At the PBE+D3 level, SnZnO2 (P4mm) (remark: doubtful) shows a me* of 0.32 m_e.

According to PBE, LuO8Si2Ta (No. 82) (+2.4% biaxial strain in the (001) plane, other dimensions held) (remark: doubtful) has a hole effective mass mh* harmonically averaged over directions of 1.605 m_e.

According to PBE+D3(BJ), ReS4Ti (No. 164) has an atomic volume of 17.7 A^3/atom.

According to LDA, Br2ClCs3 (No. 187) has a K0 of 18 GPa.

According to PET-OMat-S (machine-learned potential), ordered Ge0.4375Si0.5625 (No. 6) (-1.2% biaxial strain in the (010) plane) has an E_strained − E_unstrained of 3.409 meV/atom and an avg. in-plane stress (+ = tension) of -2.099 GPa.

According to PW91, AlTiW (No. 42) (-2.4% uniaxial strain along [010], other dimensions held) has a calculated band gap of 0.00 eV.

According to PBE, O2SSc2 (No. 194) (+1% uniaxial strain along [1-100]) has a me* of 0.81 m_e.

At the r2SCAN level, Cs2MnS2 (No. 72) shows a maximum atom-resolved spin moment of 4.356 μ_B.

At the PBEsol level, B4Fe5Mn5Si2 (No. 8) (-3% biaxial strain in the (001) plane, other dimensions held) shows a calculated band gap of 0.00 eV.

At the HSE06@PBE level, NaInO2 (R-3m) (at 5 GPa) shows a calculated minimum direct energy gap of 3.634 eV. Measurements on NaInO2 (R-3m) at ambient pressure find a band gap of 3.9 eV (powder).

At the PET-OMat-S (machine-learned potential) level, CoIrSi2 (No. 26) shows an atomic volume of 13.0 A^3/atom.

According to WC+U, hexagonal Gd2O3 (No. 164) (+2% biaxial strain in the (0001) plane, other dimensions held) has a net spin moment of 2.80 μB per atom.

According to optB88-vdW, YAl4BN6 (P3m1) (remark: doubtful: it includes the strain energy of another functional's geometry) has a heat of formation of -1.36 eV atom⁻¹.

At the rSCAN level, Be5Fe2Al4 (C2/m) shows an atomic volume of 11.1 A^3/atom.

At the LDA level, Y6InAlN8 (C2/m) shows a calculated band gap of 0.59 eV.

At the PBE+U level, CoCrMgO4 (No. 62) shows an atomic volume of 9.3 A^3/atom.

According to PBEsol, Ir3LaSi2 (No. 191) (on the lattice of LaIr3Ge2) has a mean NN distance of 2.627 Å and an average nearest-neighbor distance at the 6-coordinate Si site of 2.502 Å.

According to MACE-MPA-0 (machine-learned potential), WVN2 (P4/mmm) has an atomic volume of 9.3 A^3/atom.

At the PBE level, cubic BaO3Zr (No. 221) shows a calculated minimum direct energy gap of 3.432 eV. As measured, it has a smallest direct gap of 4.89 eV (cubic perovskite, UV-visible transmittance).

According to PBE0@PBE, As2Ga3P (No. 9) (+0.75% biaxial strain in the (010) plane) has a calculated band gap of 2.21 eV.

According to rev-vdW-DF2, ordered W0.25Mo0.75S0.75Te1.25 (No. 6) (-1.6% biaxial strain in the (001) plane) has a unit-cell parameter a of 5.736 Å, a unit-cell parameter b of 3.339 Å, a unit cell dimension c of 14.07 Å, a density of 7.436 g cm⁻³, a mean NN distance of 2.533 Å and a minimum distance from Mo to its nearest neighbors of 2.405 Å.

According to r2SCAN, Pd3La3TlGa2 (P3) (on the lattice of Mg3La3TlGa2) has a density of electronic states g(E) within roughly 0.2 eV on either side of the Fermi level of 0.897 states/eV per atom.

According to PBE+U, brownmillerite AlCa2MnO5 has a maximum atom-resolved spin moment of 3.850 μ_B.

At the LDA level, an atomically thin sheet of BiBrInP (+1% biaxial strain in its plane) shows an E_strained − E_unstrained of 1.389 meV/atom and an avg. in-plane σ2D (tension > 0) of 0.645 N/m.

According to r2SCAN, antiperovskite Mn3NPd (No. 221) (no spin) has a calculated band gap of 0.00 eV.

According to GLLB-SC, ordered Cd0.25Zn0.75S0.75Se0.25 (No. 156) (+3% biaxial strain in the (0001) plane) has a calculated band gap of 2.57 eV.

At the r2SCAN+rVV10 level, NaO (No. 131) (remark: doubtful: it includes the strain energy of another functional's geometry) shows a heat of formation of -0.76 eV atom⁻¹. Measurements on Na2O2 (P-62m) find a formation enthalpy of -510.9 kJ/mol (298 K).

At the LDA level, spinel CuGa2O4 shows a net spin moment of 0.14 μB per atom.

According to PBE, B2 VRu (Pm-3m) has a net spin moment of 0.30 μB per atom.

According to PBE, ordered ZnGe0.5Si0.5N2 (No. 7) (-1% uniaxial strain along [001]) has a hole effective mass mh* harmonically averaged over directions of 1.099 m_e, an E_strained − E_unstrained of 0.892 meV/atom and a uniaxial stress σ (positive in tension) of -2.469 GPa.

According to r2SCAN, AlCdTe4Tl (No. 82) has a hole effective mass mh* harmonically averaged over directions of 0.248 m_e.

According to LDA, In2Te5 (I4/m) has an atomic volume of 32.8 A^3/atom. In experiments on In2Te5 (C2/c), the volume is 35.19 Å³/atom (diffraction).